DFT results

[PBE+D3(BJ)] In2CS (P3m1), neutral S-on-In antisite (4-fold site), 36-atom cell, from the pure elements (remark: doubtful: it includes the strain energy of another functional's geometry): E_f = 0.70 eV
[LDA] orthorhombic GaZrHf (Ima2, No. 46): density of electronic states g(E) within roughly 0.4 eV on either side of the Fermi level = 0.986 states/eV per atom
[PET-MAD-S 1.6 (machine-learned potential)] rhombohedral Ti8C5 (R-3m, No. 166), neutral vacancy on the carbon sublattice (V_C) (site 3 of 3), Ti-rich case, periodic cell with 26 atoms: E_f = -0.16 eV
[PW91] monoclinic ordered In0.5Ga0.5N (Cm, No. 8), nitrogen-site carbon (C_N) (site 6 of 6), 1 out of 18 (remark: doubtful: it includes the strain energy of another functional's geometry): ΔE_sub = 3.04 eV
[MACE-MPA-0 (machine-learned potential)] cubic elemental iron (Fm-3m, No. 225), (111) surface, 13.8 Å thick: surface formation energy = 2.41 J m⁻²; vs expt.: Fe (phase not stated): mean surface energy 2.1 J/m² (generally measured just below melting point)
[PBEsol] orthorhombic Sn2TlHf4 (Cmmm, No. 65): E_f = -0.08 eV atom⁻¹
[rev-vdW-DF2] MnP-type iridium monosilicide, (100) surface, 11.1 Å thick: work function φ = 5.22 eV; vs expt.: IrSi (Pnma): work function 5.08 eV (photoemission in UHV)
[rSCAN] orthorhombic GeSi11 (Pmm2, No. 25), neutral vacancy on the silicon sublattice (V_Si) (site 5 of 7), 24 atoms per supercell: calculated energy of the lowest unoccupied state relative to the highest occupied state = 0.000 eV
[PET-OMat-S (machine-learned potential)] tetragonal NiCs2O2 (I4/mmm, No. 139), (110) surface, 12.3 Å thick: surface formation energy = 0.13 J m⁻²
[Stillinger-Weber (force field)] Cd6SeS2Te3 (P31m): transverse sound velocity v_t of the polycrystalline aggregate = 2.137 km s⁻¹, Debye temperature from elastic constants = 228.9 K
[r2SCAN] orthorhombic TiTaNbHf2C5 (Imm2, No. 44): average distance d_avg from Ta to the 6 nearest atoms = 2.240 Å
[PBEsol] trigonal AlGaNAs (P3m1, No. 156), aluminum-site cadmium (Cd_Al), -1% biaxial strain in the (0001) plane (indexed on the ordered cell), 1 in 9: unit-cell parameter a = 3.525 Å, c-axis lattice parameter = 6.094 Å, mean dopant–nearest-neighbour distance = 2.162 Å, lattice volume change on a per-atom basis = 1.396 %
[HSE06] LuN (Fm-3m), (001) surface, 14.3 Å film: calculated minimum direct band gap = 1.175 eV; vs expt.: bulk LuN (Fm-3m): smallest direct gap 1.55 eV (optical absorption edge)
[PBEsol] cubic zirconium monogermanide (Fm-3m, No. 225), (001) surface, 21.6 Å thick: work function φ = 4.34 eV
[EAM (force field)] FePtNi2 (Imma), (110) surface, 8.5 Å film: surface formation energy = 2.17 J m⁻²
[PBE] Si2CGe (Cm), (010) surface, 3.4 Å film: ionisation energy = 4.85 eV
[LDA] rhombohedral ordered In0.5Ga0.5Se (R3m, No. 160), isolated sheet, 4-layer-thick film (remark: doubtful): ionisation energy = 5.82 eV
[PBEsol] PbF2 (P41212), (001) surface, 8.0 Å film: surface formation energy = 0.29 J m⁻²
[GLLB-SC] WMoSe4 (Pmmn): m_h* (harmonic average over directions) = 0.950 m_e
[PET-OMat-S+D3(BJ) (machine-learned potential)] orthorhombic ordered Cd0.5Hg0.5Te (Pmn21, No. 31): V/N = 34.9 Å3/atom
[PBEsol] Heusler TiFe2Sn (Fm-3m), neutral Fe-on-Sn antisite, 32-atom cell (remark: doubtful: the moment doesn't fit the electron count, so bands are partly filled on this k-mesh): total spin moment per cell = 4.213 Bohr magnetons, largest single-site spin moment (m_max) = 2.828 Bohr magnetons
[PBE] rhombohedral yttrium sesquioxide (R-3c, No. 167), (0001) surface, 5.0 Å thick: calculated band-gap energy = 2.01 eV; vs expt.: bulk Y2O3 (Ia-3): band gap 5.6 eV (approximate)
[LDA] tetragonal Al2CoRu (P4/mmm, No. 123): density of electronic states g(E) within roughly 0.2 eV on either side of the Fermi level = 0.587 states/eV per atom, Fermi-surface average of v_F = 3.840 10⁵ m/s
[HSE06] hexagonal Al2ScN3 (P63mc, No. 186), scandium-site iron (Fe_Sc), 1 out of 6: calculated widest band gap in the vicinity of the Fermi level = 2.904 eV, calculated energy of the lowest unoccupied state relative to the highest occupied state = 2.904 eV, total spin moment per cell = 5 Bohr magnetons, largest single-site spin moment (m_max) = 3.624 Bohr magnetons
[LDA] orthorhombic cadmium monoantimonide (Pbca, No. 61), (010) surface, 12.2 Å thick: calculated band-gap energy = 0.35 eV; vs expt.: bulk CdSb (orthorhombic, Pbca): band gap 0.48 eV
[PBEsol] cubic Al2PdLi (Fm-3m, No. 225), lithium-site manganese (Mn_Li), 1 out of 8 (remark: doubtful): ΔE_sub = 0.53 eV
[LDA] ZnIn2S4 (Fd-3m), neutral In vacancy, 28-atom cell: largest single-site spin moment (m_max) = 0.094 Bohr magnetons
[r2SCAN] CdSe (P63/mmc), (11-20) surface, 10.2 Å film: surface formation energy = 0.41 J m⁻²
[AM05] rhombohedral TaTiC2 (R-3m, No. 166), neutral titanium antisite on the tantalum site (Ti_Ta), 28 atoms per supercell: density of electronic states g(E) within roughly 0.4 eV on either side of the Fermi level = 0.283 states/eV per atom
[MEAM (force field)] C11b Al2Fe, (100) surface, 7.4 Å thick: surface formation energy = 1.52 J m⁻²
[PBEsol] Heusler MnRh2Sn (Fm-3m): V/N = 15.0 Å3/atom; vs expt.: volume 15.27 Å³/atom (diffraction)
[PBEsol+SOC] orthorhombic MoGeSi (Pmn21, No. 31): density of electronic states g(E) within roughly 0.4 eV on either side of the Fermi level = 0.132 states/eV per atom